Calculated properties

r2SCAN gives monoclinic Nb16Ca6LiO32 (space group P2) a weighted surface energy γ̄ (Wulff shape) of 0.54 J m⁻², a fraction of the Wulff shape covered by the predominant {hkl} family of 77 %, an equilibrium morphology flatness of 6.08, an elongation of the equilibrium crystal habit of 1.03, a Wulff crystal sphericity of 0.55 and a nanoparticle formation energy (size 5 nm) of -2.728 eV atom⁻¹.
derived from HSE06, and from the study of doping limits (r2SCAN, against HSE06's band edges) gives rhombohedral AgY4Li3Se8 (space group R-3m) an energy difference between the n-type and p-type doping limits of 0.45 eV.
r2SCAN+rVV10 gives Se2S7 (space group P31) a cell volume per atom of 28.4 Å^3/atom.
r2SCAN+U predicts that Ti3IrO8 (space group P-421m) has a G-modulus of 103 GPa and a Young modulus of 271 GPa.
r2SCAN+rVV10 predicts that a (1 1 0) slab of cubic PbTlPt (space group F-43m) has an electron work function of 4.19 eV.
r2SCAN+rVV10 gives orthorhombic Tl2Ho5InAs8O32 (space group Pmm2) a G-modulus of 58 GPa and a Young modulus of 153 GPa.
HSE06 predicts that orthorhombic Be2ZnSe3 (space group Imm2) has a calculated energy band gap of 3.39 eV.
r2SCAN+rVV10 predicts that a (12-32) slab of rhombohedral Bi3B4Br5 (space group R3) (remark: perhaps lowered by a distortion) has a surface energy of 0.23 J m⁻².
HSE06 gives trigonal In4Y2O9 (space group P-3c1) a calculated energy band gap of 3.83 eV.
r2SCAN+rVV10 gives tetragonal MgTe (magnesium telluride) (space group P4/nmm) a cell volume per atom of 31.4 Å^3/atom. As measured, MgTe (P63mc) has a volume of 33.00 Å³/atom (diffraction).
r2SCAN gives tetragonal CrGd2SiO8 (space group I-4m2) a formation energy from the elements of -3.02 eV atom⁻¹.
r2SCAN+rVV10 predicts that tetragonal Tl2Hf5Te2 (space group I4/mmm) has a G-modulus of 40 GPa and a Young modulus of 101 GPa.
RPBE predicts that a (5 1 1) slab of orthorhombic In2AuPdRh (space group Cmmm) has a H adsorption energy (RPBE) of -0.18 eV.
r2SCAN predicts that tetragonal ordered CuGa0.5Al0.5S2 (space group I-4) has a crystal density of 3.96 g/cm3, an energy above the convex hull of competing phases of 1 meV per atom and a cohesive energy (E_coh) of 4.09 eV atom⁻¹.
B3LYP predicts that tetragonal Cu2SrO2 (space group I41/amd) has a calculated smallest direct gap of 3.74 eV, a crystal density of 5.30 g/cm3 and an energy above the convex hull of competing phases of -37 meV per atom. In the lab, it shows a band gap of 3.3 eV (298 K) and a density of 5.54 g/cm³ (single crystal, X-ray density, X-ray diffraction).
HSE06 gives monoclinic V2S3 (vanadium(III) sulfide) (space group P21/m) a calculated energy band gap of 1.02 eV.